With r2SCAN meta-GGA, we obtain for Co2CrTe4 (space group C2/m) a magnetic moment per atom of 0.62 μ_B/atom.

In experiments on CsH5O3 (Pca21), the volume is 11.31 Å³/atom (diffraction). Calculations on CsOH·2H2O (space group I4mm) with r2SCAN meta-GGA yield a mean atomic volume of 11.1 Å³ per atom.

Calculations on BiSc2ZrO4 (space group P4/mmm) with r2SCAN meta-GGA yield a mean atomic volume of 14.7 Å³ per atom.

Calculations on Ti5Sb3 (space group P63/mcm) with DFT (PBEsol) (remark: the magnetic order is undecided) yield a maximum local moment m_max of 0.17 μB, a μ_0M_s of 0.06 T, an absolute value of the spin polarization at E_F of 13 % and an energy of the lowest non-ferromagnetic order relative to the ferromagnetic state of 1 meV per magnetic atom.

With r2SCAN+rVV10, we obtain for FeGa2O4 (space group Imma) a compression modulus of 203 GPa.

With DFT (PBE), we obtain for TaMnSi (space group P-62m) a heat of formation of -0.56 eV atom⁻¹.

Experimentally, Cr2O3 (R-3c) has a density of 5.22 g/cm³ (296 K, bulk) and a cohesive energy of 5.54 eV per atom (heats of formation). With r2SCAN meta-GGA, we obtain for Cr2O3 (space group R-3c) a D_calc of 5.24 g cm⁻³, an energy relative to competing phases of -169 meV per atom and a cohesive energy per atom of 5.53 eV atom⁻¹.

Calculations on KNiCl3 (space group Imma) with r2SCANh yield a maximum local moment m_max of 1.63 μB, a μ_0M_s of 0.00 T and an energy of the lowest non-ferromagnetic order relative to the ferromagnetic state of -134 meV per magnetic atom.

With PBEsol+DMFT at 600 K, we obtain for tolbachite (CuCl2) (space group C2/m) (double counting: following, kelvin: 600) a share of the density of states projected onto magnetic ions at the poorer edge of that gap of 0.0 %.

Calculations on MnB2O4 (space group I-4) (start: HSE06) with spin-polarised G0W0@HSE06 yield a height of the lowest empty d state above the conduction band bottom from one-shot GW on top of HSE06 of 0.64 eV.

With r2SCAN+U+rVV10, we obtain for Mn4NCl5 (space group C2/m) a mean atomic volume of 19.3 Å³ per atom.

With r2SCAN meta-GGA, we obtain for NaBiO2 (space group Ibam) a D_calc of 6.25 g cm⁻³, an energy relative to competing phases of 109 meV per atom and a cohesive energy per atom of 3.63 eV atom⁻¹.

Experimentally, TiO2 (C2/m) has a band gap of 3.0 eV (TiO2 (B), n-type). Calculations on TiO2(B) (space group C2/m) with r2SCANh yield a calculated energy gap of 4.12 eV.

With RPBE against the same mixture, we obtain for Au3AsSe3 (space group R3c) (compare: mixture) an energy above the competing-phase mixture (RPBE) of 82 meV per atom.

In experiments on Li2CdGeSe4 (Pna21), the band gap is 2.5 eV (powder, diffuse reflectance). With DD-RSH-CAM with spin-orbit coupling, we obtain for Li2CdGeSe4 (space group I-42m) a calculated energy gap of 2.88 eV.

With r2SCAN+rVV10, we obtain for B2SeS2 (space group P1) a mean atomic volume of 22.0 Å³ per atom.